DFT results

According to PET-MAD-S 1.6 (machine-learned potential), SrCa2SSe2 [Immm] (-3.6% biaxial strain in the (001) plane, other dimensions held) (remark: without LO-TO splitting) has a highest optical phonon frequency at Γ of 267 cm⁻¹.

According to rVV10, In3GaS4 [R3m] (remark: without LO-TO splitting) has a highest optical phonon frequency at Γ of 293 cm⁻¹.

At the rVV10 level, B$_{2}$Br$_{2}$O$_{3}$Sn [P31m, no. 157] (remark: without LO-TO splitting) shows a highest optical phonon frequency at Γ of 1077 cm⁻¹.

At the SevenNet-l3i5 (machine-learned potential) level, CoRuSi$_{3}$V [R3m, no. 160] (remark: without LO-TO splitting) shows a highest optical phonon frequency at Γ of 331 cm⁻¹.

At the PET-OMat-S (machine-learned potential) level, WRu4Al3 [P4/mmm] (remark: without LO-TO splitting) shows a highest optical phonon frequency at Γ of 361 cm⁻¹.

At the r²SCAN+D3(BJ) level, SeS$_{2}$ (selenium disulphide) [P1, no. 1] (remark: without LO-TO splitting) shows a highest optical phonon frequency at Γ of 464 cm⁻¹.

At the GGA-PBEsol level, Si$_{2}$TaTi [Amm2, no. 38] (remark: without LO-TO splitting) shows a highest optical phonon frequency at Γ of 466 cm⁻¹.

According to GGA-PBEsol, InOSr$_{3}$ [Pm-3m, no. 221] ((001) biaxial strain, ε = +1%) (remark: without LO-TO splitting) has a highest optical phonon frequency at Γ of 244 cm⁻¹.

According to CHGNet 0.3.0 (machine-learned potential), Al$_{4}$GaInPd$_{4}$ [C2/m, no. 12] (remark: doubtful: it relaxed to a cell whose proportions differ from the given one's by over 8%; without LO-TO splitting) has a highest optical phonon frequency at Γ of 261 cm⁻¹.

According to HSE, AlLaSn$_{2}$ [P-3m1, no. 164] (remark: without LO-TO splitting) has a highest optical phonon frequency at Γ of 254 cm⁻¹.

At the GGA-PBEsol level, Cd$_{2}$S$_{3}$TeZn$_{2}$ [R3m, no. 160] (remark: without LO-TO splitting) shows a highest optical phonon frequency at Γ of 325 cm⁻¹.

According to GGA-PBEsol, CdF$_{6}$In$_{2}$Mn [Fm-3m, no. 225] (in the In$_{2}$MnZnF$_{6}$ lattice) (remark: without LO-TO splitting) has a highest optical phonon frequency at Γ of 521 cm⁻¹.

At the HSE level, Cu$_{2}$Hf [P6/mmm, no. 191] (remark: without LO-TO splitting) shows a highest optical phonon frequency at Γ of 226 cm⁻¹.

At the HSE level, AlKO$_{4}$Si [I-4, no. 82] (remark: without LO-TO splitting) shows a highest optical phonon frequency at Γ of 1045 cm⁻¹.

At the GFN1-xTB (tight binding) level, Ge5Si3 [Cm] (+1% biaxial strain in the (010) plane) (remark: without LO-TO splitting) shows a highest optical phonon frequency at Γ of 323 cm⁻¹.

At the GGA-PBEsol level, Cl$_{2}$CsIn [R-3m, no. 166] (remark: without LO-TO splitting) shows a highest optical phonon frequency at Γ of 140 cm⁻¹.

According to r²SCAN, CdZn4S4Te [R3m] (remark: without LO-TO splitting) has a highest optical phonon frequency at Γ of 339 cm⁻¹.

According to LDA, GaSBr [Pmn21] (remark: without LO-TO splitting) has a highest optical phonon frequency at Γ of 350 cm⁻¹.

According to GGA-PBEsol, AuCoSn$_{4}$ [P4/mmm, no. 123] (remark: without LO-TO splitting) has a highest optical phonon frequency at Γ of 174 cm⁻¹.

At the PET-OMat-S (machine-learned potential) level, CCrFe$_{2}$Sn [P4/mmm, no. 123] (uniaxial strain ε = -1.5% along [001]) (remark: without LO-TO splitting) shows a highest optical phonon frequency at Γ of 672 cm⁻¹.

According to HSE, GaMoNi [I4mm, no. 107] (in the TaNiGa lattice) (remark: without LO-TO splitting) has a highest optical phonon frequency at Γ of 221 cm⁻¹.

At the HISS level, AsGaInP [P-4m2, no. 115] (uniaxial strain ε = -0.75% along [001]) (remark: without LO-TO splitting) shows a highest optical phonon frequency at Γ of 367 cm⁻¹.

At the HSE level, Ga$_{2}$LaMn$_{2}$ [I4/mmm, no. 139] (remark: not the ground state; without LO-TO splitting) shows a highest optical phonon frequency at Γ of 203 cm⁻¹.

According to PET-OMat-S (machine-learned potential), Hg$_{4}$MgSe$_{2}$Te$_{3}$ [R3m, no. 160] (remark: without LO-TO splitting) has a highest optical phonon frequency at Γ of 249 cm⁻¹.

According to r²SCAN, PbO (lead monoxide) [P2$_{1}$3, no. 198] (remark: without LO-TO splitting) has a highest optical phonon frequency at Γ of 402 cm⁻¹.

At the GGA-PBEsol level, AuMgPd [I4mm, no. 107] (remark: without LO-TO splitting) shows a highest optical phonon frequency at Γ of 252 cm⁻¹.

At the GGA-PBEsol level, Ge$_{5}$Si$_{3}$Sn$_{2}$ [R3m, no. 160] (under +0.75% shear between [0001] and [1-100]) (remark: without LO-TO splitting) shows a highest optical phonon frequency at Γ of 381 cm⁻¹.

At the optB86b-vdW level, AgLuMg$_{2}$ [F-43m, no. 216] (remark: without LO-TO splitting) shows a highest optical phonon frequency at Γ of 252 cm⁻¹.

According to r²SCAN, scheelite-type BaMoO4 [I41/a] (-0.75% biaxial strain in the (001) plane) (remark: without LO-TO splitting) has a highest optical phonon frequency at Γ of 910 cm⁻¹. In experiments on unstrained BaMoO4 (I41/a), the highest zone-centre phonon is 892 cm⁻¹ (spontaneous Raman).

According to GGA-PBEsol, CdP2 [Pna21] (remark: without LO-TO splitting) has a highest optical phonon frequency at Γ of 459 cm⁻¹. Measurements on CdP2 (P43212) find a highest zone-centre phonon of 465.7 cm⁻¹ (single crystal, infrared reflectance).

At the GGA-PBEsol level, KHfO3 [C2/m] (remark: without LO-TO splitting) shows a highest optical phonon frequency at Γ of 953 cm⁻¹.

According to r²SCAN+D4, Li7O2I3 [I4/mmm] (remark: without LO-TO splitting) has a highest optical phonon frequency at Γ of 604 cm⁻¹.